A neutral O-site vacancy in Cs₂Sn₂O₃ (space group #166) (28-atom supercell, referenced to the pure elements) was studied in DFT-LDA (remark: doubtful: it includes the strain energy of another functional's geometry), where its formation energy E_f equals 4.08 eV.
Within rVV10, Ti at the Ta position (site 2 of 2) in 4H(b)-tantalum(IV) selenide (on 1 of 12 sublattice sites) (remark: doubtful) is found to have a net magnetic moment of the simulation cell (spin only) of 1.623 μ_B and a maximum site-projected spin moment of 0.495 μ_B.
Within HSE06@PBE, a freestanding sheet of BiSbSTe₂ (space group #8) (1-layer slab) is found to have a calculated smallest valence-to-conduction band gap at the same k-point of 1.459 eV.
S substituting for Sb (site 2 of 5) in In4Ga4As3Sb5 (space group Pmm2) (1 in 10) was studied in DFT (PBEsol) (remark: doubtful), where its energy of substitution equals -0.39 eV.
A thin (11-20)-oriented layer of CaNiSi₂ (thickness t ≈ 8 Å (ordered-cell indices)) was studied in r2SCAN meta-GGA, where its calculated bandgap equals 0.00 eV.
Within r2SCAN+SOC, NaLuSe₂ (space group #166) is found to have a calculated bandgap of 2.15 eV.
As measured, In2O3 (cubic bixbyite, Ia-3) has a band gap of 2.7 eV (single crystal, photoemission). Within GW (G0W0 from r2SCAN), corundum-type diindium trioxide is found to have a calculated smallest valence-to-conduction band gap at the same k-point of 2.545 eV.
the (11-20) HgSbAs surface (space group #156) (d_slab = 21.8 Å) was studied in r2SCAN+SOC, where its work function Φ equals 4.32 eV.
Within vdW-DF, a neutral La-site vacancy (10-fold site) in La₅Pd₅Zn₂ (space group #12) (36-site supercell) is found to have a near-Fermi-level density of states (DOS, window half-width ≈ 0.4 eV) of 0.725 states/eV per atom.
Within optB88-vdW, Ca₂AgInSe₄ (space group #121) is found to have a ΔEf of -1.13 eV per atom.
the (010) Ga₂AlAsTe₃ surface (space group #8) (d_slab = 10.2 Å) was studied in MS0 (remark: doubtful: it includes the strain energy of another functional's geometry), where its surface energy σ equals 0.40 J/m².
Zn at the Al position (site 2 of 2) in Fe₄Al₃Ge (space group #123) (on 1 of 12 sublattice sites) was studied in DFT (PBEsol), where its energy of substitution equals 1.21 eV.